First-principles data

- GaAlP2 [P-4m2], temperature: 300, grain: 2: r²SCAN lattice contribution to the c-axis thermal conductivity at 300 K from Boltzmann transport theory at the r2SCAN level 43.33 W/(m·K)
- monoclinic CaSc₂Te₄ [C2/m], temperature: 300: r²SCAN lattice contribution to the c-axis thermal conductivity at 300 K from Boltzmann transport theory at the r2SCAN level 3.36 W/(m·K)
- spinel ZnGa₂O₄, temperature: 300: r²SCAN lattice contribution to the c-axis thermal conductivity at 300 K from Boltzmann transport theory at the r2SCAN level 23.68 W/(m·K) [experimental value: thermal conductivity 22.1 W/(m K) (single crystal, 295 K, laser flash diffusivity)]
- warwickite-type MgScO(BO₃), temperature: 300: r²SCAN lattice contribution to the c-axis thermal conductivity at 300 K from Boltzmann transport theory at the r2SCAN level 4.71 W/(m·K)